[DFT (PBEsol)] titanium orthosilicate (TiSiO4) (F-43m) (remark: doubtful): a-axis lattice constant = 7.908 Å, avg. NN distance at the Ti site (4 neighbors) = 1.797 Å
[rVV10] alpha-SnS (Pnma), +1.2% biaxial strain in the (100) plane: a-axis lattice constant = 11.40 Å, b = 4.113 Å, lattice constant c = 4.488 Å, calculated density = 4.757 g/cm3, mean nearest-neighbor separation = 2.682 Å, minimum distance from Sn to its nearest neighbors = 2.682 Å [experiment: SnS (Pnma): a = 11.4, b = 4.091, c = 4.21 Å (diffraction, on the paper's own axes); unstrained SnS (herzenbergite, Pnma): density 5.197 g/cm³ (calculated from cell, X-ray)]
[LAK] Cs2Sr2Cl3Br3 (P-4m2): calculated smallest valence-to-conduction band gap at the same k-point = 5.214 eV
[DFT-LDA] ordered Ga0.5Al0.5P (Ima2) (remark: doubtful: it includes the strain energy of another functional's geometry): E_f = -0.49 eV/atom
[DFT (PBE)] LiAg3Cl4 (C2/m), +1.5% biaxial strain in the (001) plane: maximum first-shell bond length around lithium = 2.694 Å, out-of-plane strain ε_⊥ for the (001) orientation = -1.855 %
[r2SCAN meta-GGA] ordered Sn0.625Si0.375 (P-43m): E_f = 0.14 eV/atom
[DFT (PBE)] Ta2WMoSi8 (Cmm2), -1% biaxial strain in the (100) plane: calculated band gap = 0.00 eV
[DFT-LDA] BaSrHf2O6 (R3m): average volume per atom = 13.8 Å³ per atom